Within PET-OMat-S (machine-learned potential), Nb4Mo3Ru2 (P-3m1) is found to have a bulk modulus of 225 GPa. orthorhombic Be₈Ta₃Zr (Fmmm) was studied in r²SCAN, where its bulk modulus equals 163 GPa. Sb2Se3 (P-3m1) was studied in PBEsol+D3(BJ), where its bulk modulus equals 55 GPa. In experiments on Sb2Se3 (Pnma), the bulk modulus is 30 GPa (powder, pressure-volume equation of state). Within r²SCAN, cubic BaHgNaSb (F4̄3m) is found to have a bulk modulus of 28 GPa. monoclinic BaC₂ (C2/c) was studied in r²SCAN, where its bulk modulus equals 41 GPa. Within MACE-MPA-0 (machine-learned potential), triclinic MoO₈V₂ (P1) (P1 ordered phase) is found to have a bulk modulus of 70 GPa. tetragonal ordered Cs₀.₂₅K₀.₂₅Na₀.₅CdP (I4mm) was studied in PET-OMAD-S (machine-learned potential), where its bulk modulus equals 21 GPa. PdBr2 (Pa-3) was studied in PET-OMAD-S (machine-learned potential), where its bulk modulus equals 75 GPa. orthorhombic AgAsSr (Immm) was studied in HSE, where its bulk modulus equals 49 GPa. tetragonal BaLaN₅Ti₂ (P4/mmm) was studied in SevenNet-l3i5 (machine-learned potential), where its bulk modulus equals 152 GPa. KNi2Se2 (I4/mmm) (on the lattice of KNi2S2) was studied in SevenNet-l3i5 (machine-learned potential), where its bulk modulus equals 44 GPa. Within SevenNet-l3i5 (machine-learned potential), Li3AcSb2 (P-3m1) (on the lattice of Li3AcBi2) is found to have a bulk modulus of 29 GPa.